Simulation summary

Compound; Space group; System; Method; Volume [A^3/atom]; lab value
Rh; -; -; r2SCAN+rVV10; 14; volume 13.75 Å³/atom (diffraction)
ordered W0.5Mo0.5S2; P-6m2, #187; -; PBE+D3(BJ); 17; -
antifluorite Na2O; -; -; PBEsol; 14; volume 14.25 Å³/atom (diffraction)
MgVAsP; P-3m1, #164; 4/4 superlattice; PET-OMat-S (machine-learned potential); 17; -
Fe2PdPtNi4; Pm; 2 + 2 superlattice; EAM (force field); 12; -
Nb2Mo3W3; R-3m; 2 + 2 superlattice; PET-OMat-S (machine-learned potential); 16; -
Mn2Cu2Cd2AlIn; P4mm, #99; 2/2 superlattice; PBEsol; 15; -
ScAlO3; Pm-3m, #221; -; PBEsol; 9; ScAlO3 (Pnma): volume 9.30 Å³/atom (293 K, diffraction)
CrS2; I-42d; -; MACE-MPA-0 (machine-learned potential); 24; -
MgCd2ZnTe4; Cm; -; PBE; 34; -
In2AlGaN4; Pm, #6; 2/2 superlattice; PET-OMat-S (machine-learned potential); 13; -
TaSnC2; P3m1, #156; 4/4 superlattice; PBEsol; 15; -
CuNi; P4/mmm, #123; 3/3 superlattice; PET-OMat-S (machine-learned potential); 11; -
zinc-blende SiGe; F-43m; 1 + 1 superlattice; PET-OMat-S (machine-learned potential); 22; -
ordered GaSb0.5As0.5; Pmm2, #25; 3/3 superlattice; PBEsol; 26; -
Hf2MoWN4; P-6m2, #187; 1/1 superlattice; PET-MAD-S 1.6 (machine-learned potential); 11; -